[DFT (r2SCAN)] KCuO (I4/mmm), Tl substituting for K, 1 in 12: lattice constant a = 9.220 angstrom, lattice parameter c = 5.514 angstrom, doped-site bond distance d_avg, averaged over the 4 nearest neighbours = 2.800 angstrom, lattice volume change on a per-atom basis = -0.417 %
[DFT (r2SCAN)] Te4 V1 (P4/nbm), two-dimensional crystal, 1 layer: N(E) within ~0.2 eV of EF = 0.155 states/eV per atom, largest atomic spin magnetic moment = 1.808 μB
[SG4] S1 Se9 Sn3 Ti2 (Cm), two-dimensional crystal, 2 layers: work function φ = 5.70 eV
[rMS-RPBEl] Ge2 Ti1 Zr3 (Fmm2) (remark: doubtful: it includes the strain energy of another functional's geometry): enthalpy of formation = -0.73 eV per atom
[GAM] Cu3Ge (Pm-3m): N(E) within ~0.2 eV of EF = 0.300 states/eV per atom, ⟨vF⟩ = 10.27 10⁵ m/s
[DFT (r2SCAN)] Ga4 Ge1 Se7 (Pc), chlorine-for-selenium substitution (site 2 of 7), 1 in 28: lattice constant a = 7.664 angstrom, b-axis lattice constant = 6.784 angstrom, lattice parameter c = 13.08 angstrom, doped-site bond distance d_avg, averaged over the 3 nearest neighbours = 2.551 angstrom, lattice volume change on a per-atom basis = 1.139 %
[DFT (PBEsol)] stannite copper zinc germanium selenide (I-42m), iridium-for-copper substitution, 1 in 8 (remark: doubtful: the moment doesn't fit the electron count, so bands are partly filled on this k-mesh): calculated gap between the highest occupied and lowest unoccupied levels = 0.000 eV
[GAM] Ni3 Ti1 Zn2 (P4/mmm), (110) slab, 5.8 Å film: work function φ = 4.14 eV
[r2SCAN+rVV10] SrWO4 (C2/c): calculated maximum gap around the Fermi energy = 4.946 eV, calculated gap between the highest occupied and lowest unoccupied levels = 4.946 eV
[r2SCAN+rVV10] PdNi2B (Cmcm), (001) surface, 13.3 Å film: work function φ = 4.24 eV
[DFT (LDA)] Nb2 Si1 (I4/mcm), (100) slab, 12.3 Å film: N(E) within ~0.2 eV of EF = 0.902 states/eV per atom
[HSEsol] Al6 Co1 Ru5 (Cmmm): calculated band-gap energy = 0.00 eV
[DFT (r2SCAN)] As2 Sc3 (Pnma): lattice constant a = 7.141 angstrom, b-axis lattice constant = 3.878 angstrom, lattice parameter c = 14.77 angstrom, ρ_calc = 4.623 g cm⁻³, mean nearest-neighbor separation = 2.695 angstrom, smallest interatomic separation = 2.677 angstrom [experimental value: a = 7.142, b = 3.87, c = 14.707 Å (cell quoted from ICSD 611359, on the paper's own axes)]
[MACE-MPA-0 (machine-learned potential)] Au2 Pb3 Sn1 Sr3 (Cm) (remark: doubtful: this method may have relaxed the cell to another structure than the given one): V/N = 31.4 A^3/atom
[MN12-SX] rock-salt gallium phosphide: calculated band-gap energy = 0.00 eV [experimental value: GaP (phase not stated): band gap = 2.26 eV (indirect, p-type)]
[DFT (r2SCAN)] In1 Pt1 Zn1 (F-43m): lattice constant a = 6.173 angstrom, ρ_calc = 10.60 g cm⁻³, mean nearest-neighbor separation = 2.673 angstrom, smallest interatomic separation = 2.673 angstrom